Formula & Symmetry & expt. & Functional & Volume [Å³ per atom] \\
\hline
MgPbCdCuTe4 & P2/m & - & HSE06 & 28.6 \\
CsK2Cl3 (cesium potassium chloride) & P-3m1 & - & PET-MAD-S 1.6+D3(BJ) (machine-learned potential) & 33.7 \\
Ru & - & volume = 13.57 Å³/atom (diffraction) & PET-OMAD-S (machine-learned potential) & 13.3 \\
In2S (indium sulfide) & C2/m & - & PBEsol & 24.9 \\